DFT results

HSE06 hybrid DFT gives BeHg4Se5 in I-4, No. 82 a computed electronic band gap of 0.59 eV.
HISS predicts that K3Sc3Se2STe3 in Cm, No. 8 (+1.6% strain applied along the [100] axis) has a computed electronic band gap of 1.98 eV.
When unstrained AgAlO2 (R-3m) is measured, the optical gap is 3.6 eV (powder, diffuse reflectance). HSE06 hybrid DFT predicts that delafossite AgAlO2 in R-3m (+0.8% biaxial strain in the (10-10) plane) has a computed electronic band gap of 2.74 eV.
HSE06 hybrid DFT predicts that TlAlPAs in Cc has a computed electronic band gap of 1.14 eV.
vdW-DF-cx predicts that RhPt in P4/mmm, No. 123 has a computed electronic band gap of 0.00 eV.
In experiments on Ta2C (P-3m1), the band gap is 0 eV (a metal, no gap). HSEsol predicts that α-Ta2C in P-3m1 has a computed electronic band gap of 0.00 eV.
DFT-LDA gives MgCd2S3 in P-3m1, No. 164 ((0001) in-plane biaxial strain of -1%) a computed electronic band gap of 0.61 eV.
Measurements on As2O3 (phase not stated) at ambient pressure find a band gap of 4.0 eV (approximate value). HSE06 hybrid DFT predicts that As2O3 (arsenic(III) oxide) in P31c, No. 159 (at a pressure of 10 GPa) has a computed electronic band gap of 3.45 eV.
HSE06 hybrid DFT gives LuAgS2 in C2, No. 5 a computed electronic band gap of 2.29 eV.
HSE06 hybrid DFT predicts that CdSnSTe in Pmm2 has a computed electronic band gap of 0.00 eV.
DFT-LDA predicts that CaAg3Si2 in Cmmm, No. 65 (in the CaAg3Ga2 lattice) has a computed electronic band gap of 0.00 eV.
HSE06 hybrid DFT predicts that Na2Li2ZrO4 in C2/m has a computed electronic band gap of 5.07 eV.
DFT-LDA gives RbFeSe2 in C2/c, No. 15 (+1.6% biaxial strain in (010), no Poisson relaxation) a computed electronic band gap of 0.20 eV.
In experiments on unstrained CeO2 (cubic, Fm-3m), the band gap is 3.2 eV. revTPSS predicts that ceria (cerium dioxide) in Fm-3m, No. 225 (-1.5% strain applied along the [001] axis) has a computed electronic band gap of 1.98 eV.
HSE06 hybrid DFT predicts that ordered Mg0.2Zn0.8Se0.6Te0.4 in Cm, No. 8 ((001) in-plane biaxial strain of +1%) has a computed electronic band gap of 2.20 eV.
r2SCAN meta-GGA gives NaAu2Cl3 in I4/mmm, No. 139 (remark: doubtful) a computed electronic band gap of 1.03 eV.